Pt2FeCo in Imm2 / HSE06 / DOS near E_F (about ±0.2 eV) 0.420 states/eV per atom / degree of spin polarisation around E_F -39.35 % / largest single-site spin moment (m_max) 3.453 μ_B
ScV2B6 in #191, P6/mmm ordering, 42% unlike pairs / AM05 / average volume per atom 8.3 Å^3/atom
UCo2Ge2 in #139, +0.8% isotropic strain within the (001) plane / SevenNet-l3i5 (machine-learned potential) / average volume per atom 15.9 Å^3/atom; vs experiment: unstrained UCo2Ge2 (I4/mmm): volume = 15.81 Å³/atom (diffraction)
PuCo2 in #227 / MACE-MPA-0 (machine-learned potential) / average volume per atom 14.9 Å^3/atom; vs experiment: volume = 14.55 Å³/atom (diffraction)
C20H16Br4FeS8Se8 in P-1, +1% uniaxial strain along [010], other dimensions held / HSE06+D3(BJ) / magnetization M 0.09 μB/atom
Cu2CaSiS3Se in #8 / evGW0@r2SCAN / calculated bandgap 2.56 eV
Ca2BiInS5 in #36, external pressure of 4 GPa / N12 / electron band mass 0.31 m0
RuCuZn2 in #166 / RPA@r2SCAN / relative energy vs. the P4/mmm polymorph 135.0 meV atom⁻¹
IrCu7 in #123, strained +1.8% in shear between [100] and [001] / r²SCAN / calculated bandgap 0.00 eV
ZrPt7 in Fm-3m / r2SCAN+rVV10 (remark: doubtful: it includes the strain energy of another functional's geometry) / heat of formation -0.52 eV per atom
La2Mg5Zn3 in C2 / optB88-vdW / calculated bandgap 0.00 eV
geikielite (MgTiO3) in R-3 / PBEsol / average volume per atom 10.2 Å^3/atom; vs experiment: volume = 10.26 Å³/atom (diffraction)
La2FeIr4Si3 in #115 / mBEEF (remark: not the ground state) / magnetization M 0.23 μB/atom
Y2SeO5 in #39 / r2SCAN+rVV10 / hole effective mass m_h* harmonically averaged over directions 1.960 m0
SnSc6Te10 in R-3m, +3% biaxial strain in the (0001) plane / r2SCAN+D3(BJ) / strain-induced change in total energy 13.93 meV atom⁻¹ / average in-plane normal stress (+ tensile, − compressive) 2.371 GPa
Ta2MoGe2Si4 in #5 / PBEsol / heat of formation -0.44 eV per atom